Crystal  Symmetry  Case  measured  Method  Result
rhombohedral KCa(OH)3  R3c  -  -  r2SCAN+rVV10  theoretical density 2.22 g cm⁻³; E_compound − E_competing phases 46 meV/atom; cohesive energy of the solid 4.13 eV per atom
tetragonal Cs2NaAgCl6  I4/mmm  spin polarization neglected  -  r2SCAN+rVV10  calculated direct gap Eg^dir 0.42 eV
bridgmanite (MgSiO3)  Pnma  -  -  G0W0 with the Bethe-Salpeter equation (from r2SCAN)  lowest G₀W₀-BSE excitation energy at Q = 0 9.05 eV; calculated Eb of the optical-gap exciton 0.57 eV
cubic cuprous chloride  P-43m  -  CuCl (F-43m): cohesive energy 144.4 kcal/mol (298 K); CuCl (nantokite, F-43m): density 4.136 g/cm³ (298 K)  r2SCAN  theoretical density 4.29 g cm⁻³; E_compound − E_competing phases 90 meV/atom; cohesive energy of the solid 3.11 eV per atom
tetragonal NaMn2SbS  I41md  -  -  r2SCAN+rVV10  theoretical density 4.15 g cm⁻³; cohesive energy of the solid 3.48 eV per atom
orthorhombic bismuth oxide bromide  Pnma  -  BiOBr (tetragonal, E0_1 type, P4/nmm): density 8.082 g/cm³  r2SCAN+rVV10  theoretical density 7.77 g cm⁻³; E_compound − E_competing phases 93 meV/atom; cohesive energy of the solid 3.49 eV per atom
rhombohedral Fe4F13  R-3m  -  -  r2SCAN+U  calculated band gap Eg 4.13 eV
FeVO2(OH)2  Fdd2  -  -  r2SCAN+U  net magnetic moment μ 0.00 μ_B/atom
orthorhombic Na2AuP  Cmcm  -  -  HSEsol  calculated direct gap Eg^dir 0.73 eV; theoretical density 5.39 g cm⁻³
Tl3CuTe2  Pmn21  -  -  r2SCAN+rVV10  heat of formation -0.20 eV per atom
orthorhombic perovskite sodium zinc fluoride  -  -  volume 11.72 Å³/atom (293 K, diffraction)  r2SCAN  atomic volume 11.6 Å³/atom
orthorhombic AgScSe2  P212121  -  -  r2SCAN  atomic volume 22.3 Å³/atom
triclinic Mg2(SO4)(TeO3)  P1  -  -  HSE06  calculated band gap Eg 6.09 eV
trigonal sodium yttrium fluoride  P3  -  NaYF4 (alloy, P-6): formation enthalpy -2311 kJ/mol (298 K, oxide melt solution calorimetry)  PBE  heat of formation -3.68 eV per atom
hexagonal CaLa2Ru2  P-6m2  -  -  PBE  theoretical density 5.27 g cm⁻³; E_compound − E_competing phases 112 meV/atom; cohesive energy of the solid 4.82 eV per atom; DOS at the Fermi level 1.51 per eV per atom
defect chalcopyrite cobalt thiogallate  -  -  -  r2SCAN  atomic volume 20.7 Å³/atom